hexagonal SbTaP2Cl2 in P-6m2, hexagonal by r2SCAN -> computed band gap 0.0 eV
cubic ordered BaZr0.5Ti0.5O3 in Fm-3m, cubic, input cell with Fm-3m symmetry by rigid-ion Morse (force field) -> volume per atom 14 Å^3/atom
tetragonal ordered Cd0.5Zn0.5Te in P-4m2, tetragonal by LDA -> volume per atom 30 Å^3/atom
PtSn4 in Ccce, +1.5% biaxial strain in the (001) plane by r2SCAN -> lattice parameter along the a axis 6.561 Å, lattice constant b 11.64 Å, unit cell dimension c 6.391 Å, D_calc 9.119 g/cm³, mean distance to the closest neighbouring atom 2.819 Å, shortest Pt–neighbor distance in the first coordination shell 2.819 Å; vs measured: PtSn4 (Ccce): a = 6.404, b = 11.309, c = 6.365 Å (single crystal, 100 K, single-crystal X-ray diffraction, on the paper's own axes)
cubic gallium antimonide by LDA -> incompressibility 56 GPa; vs measured: bulk modulus 56.43 GPa
orthorhombic ordered ZnTe0.5S0.25Se0.25 in Amm2, orthorhombic, at 4 gigapascals by PBE+D4+SOC -> computed band gap 0.8 eV
trigonal ordered SnS0.2SeTe0.8 in P3m1, trigonal by SevenNet-l3i5 (machine-learned potential) (remark: doubtful: it includes the strain energy of another functional's geometry) -> E_f -0.2 eV/atom
trigonal Pd5NiTe6 in P-3m1, trigonal, -0.75% [0001] uniaxial strain by PBE -> average transverse strain 0.241 %
trigonal YTiZr2 in P3m1, trigonal by PBE -> density of electronic states g(E) within roughly 0.4 eV on either side of the Fermi level 1.328 states/eV per atom
fluorite-type nickel disilicide, -3% [001] uniaxial strain by revPBE -> min. optical phonon freq. at Γ (imag. as negative) 298.8 cm^-1
PbSiGe2 in R3m, -2% uniaxial strain along [1-100] by PET-OMat-S (machine-learned potential) -> ΔE vs. the undeformed cell 2.005 meV/atom, σ_uniaxial (tensile > 0) -1.186 GPa
Pb3Si5 in Amm2 by PBEsol -> E_f 0.4 eV/atom